Simulation summary

PET-OMAD-S (machine-learned potential) predicts that CuRuZn₂ (R3̄m) has a lowest optical-branch frequency at the BZ center (negative for an imaginary mode) of 79.73 cm^-1. DFT-PBEsol gives ZnS2O7 (P-1) an electron effective mass of 0.57 m₀. DFT-PBEsol predicts that Ga₄MnRu₃ (P4/mmm) (using the MnFe₃Ga₄ cell parameters) has a total magnetic moment per atom of 0.27 μB per atom. DFT-PBEsol gives AgBr₅ClCs₂Ge (I4mm) an electronic density of states near the Fermi level (within about 0.2 eV) of 0.119 states/eV per atom, a shear modulus (VRH average) of 13.69 GPa, a Hill Young's modulus EH of 35.81 GPa, an elastic modulus C11 of 47.30 GPa, an elastic modulus C12 of 25.55 GPa and an elastic modulus C13 of 20.69 GPa. DFT (LDA) gives C₂H₆Hg (P2₁/c) (remark: doubtful: it includes the strain energy of another functional's geometry) an enthalpy of formation of -0.04 eV atom⁻¹. GFN1-xTB (tight binding) predicts that Al₂AsGaP₂ (I4mm) ((110)-plane biaxial strain: +1.5%) has a volume of 17.8 Å³ per atom. PET-OMAD-S (machine-learned potential) gives Sn2Ge3S5 (Immm) (remark: without LO-TO splitting) an ω_max(Γ) of 229 cm^-1. MACE-MPA-0 (machine-learned potential) predicts that SbBi3 (Im-3m) has a shear modulus (VRH average) of 16.67 GPa, a Hill Young's modulus EH of 44.32 GPa and a Poisson's ratio νH in the Hill approximation of 0.329. r2SCAN-L gives delta-AuSn (P6₃/mmc) a volume of 23.7 Å³ per atom. Measurements on it find a volume of 22.35 Å³/atom (diffraction). rev-vdW-DF2 predicts that TiS3 (P21/m) (remark: doubtful: the gap is so narrow that the bands may be inverted) has a hole effective mass (harmonic mean over directions) of 0.729 m₀. Measurements on TiS3 (P21/m) find a hole mass of 0.37 m_e (along a, nano-ARPES). RPA@r2SCAN gives Pt7Ge (Fm-3m) an enthalpy of formation of -0.15 eV atom⁻¹. DFT-HSE06 predicts that Sr2PtCu (P63/mmc) (+1.5% biaxial strain in the (0001) plane) has an electronic density of states near the Fermi level (within about 0.2 eV) of 0.630 states/eV per atom, an elastic strain energy of 3.303 meV/atom and a mean biaxial stress (tension positive) of 1.195 GPa. DFT-r2SCAN gives As₂Ba₂MnO₂Zn₂ (I4/mmm) (collinear AFM, moments changing sign from one (001) plane to the next) a total magnetic moment per atom of 0.00 μB per atom. DFT-HSE06 gives HfMoN₃W (Imm2) (at a pressure of 5 GPa) a calculated band gap of 0.00 eV. DFT-r2SCAN predicts that AuKO₈S₂ (P1̄) has a strong-absorption onset (α = 10 μm⁻¹) of 2.686 eV, a reflectance at 589 nm of 13.97 %, a n at 589 nm of 2.193, an Im(ñ) at 589 nm of 0.000, a n at 193 nm of 1.630 and an Im(ñ) at 193 nm of 0.085. HSE06+D3 gives CdO₄Sn₃ (I4mm) a calculated band gap of 0.82 eV. DFT (LDA) gives AsCsCu (C2/m) ((100)-plane biaxial strain: -1%) an electronic density of states near the Fermi level (within about 0.2 eV) of 0.702 states/eV per atom. DFT-r2SCAN predicts that AlO₈Sc₃Zn₂ (R3̄m) has a hole effective mass (harmonic mean over directions) of 1.018 m₀. DFT-PBEsol gives Cu₅Sn (R32) an electronic density of states near the Fermi level (within about 0.2 eV) of 0.279 states/eV per atom. DFT-PBEsol predicts that BaSrMnZn2As2O2 (I4mm) (+1% biaxial strain in the (001) plane, other dimensions held) has a total magnetic moment per atom of 0.51 μB per atom. DFT-HSE06 gives Cd₃MgO₄ (Cmmm) (Immm ordered phase) a crystallographic density Dx of 7.251 g cm⁻³, an avg. NN distance rNN of 2.248 Å, a lattice constant a of 6.517 Å, a unit-cell parameter b of 9.215 Å and a c lattice constant of 3.246 Å. DFT-PBEsol gives F₃NaV (Imma) a Debye temperature from elastic constants of 352.8 K. MACE-MPA-0 (machine-learned potential) predicts that Cs2NaVI6 (P-3m1) has an incompressibility of 8 GPa. MACE-MPA-0 (machine-learned potential) gives CoHfNiSi₂ (Cccm) a lowest optical-branch frequency at the BZ center (negative for an imaginary mode) of 71.55 cm^-1.